We ran DFT (r2SCAN) on ε-Fe3N (spins up-down-up-down) and found that its largest single-site spin moment (m_max) is 2.541 μB. Experiment gives Fe3N (P6322) an ordered moment of 2 μB (powder, for Fe, SQUID magnetometry).